Computed values

Task: estimate the PBEsol result for Zr4Ir4FeCoNi2Al4 [I-42m] (+4.5% biaxial strain in the (001) plane).
Answer: near-Fermi-level density of states (DOS, window half-width ≈ 0.4 eV) 0.560 states/eV per atom, DOS spin polarization near EF 7.06 %, strain energy 31.14 meV atom⁻¹ and average in-plane stress (σxx + σyy)/2 (tensile > 0) 8.661 GPa

Task: estimate the PET-OMat-S (machine-learned potential) result for yttrium scandium silicide (YSc2Si4) [Immm, orthorhombic].
Answer: compression modulus 98 GPa

Q: What does rVV10 give for C8H6Se2 [P21/c, monoclinic]?
A: The formation enthalpy is 0.08 eV per atom.

Task: estimate the PET-OMAD-S (machine-learned potential) result for bismuth triselenide [R-3m, rhombohedral].
Answer: atomic volume 26.6 A^3/atom
In the lab, it shows a volume of 28.38 Å³/atom (diffraction).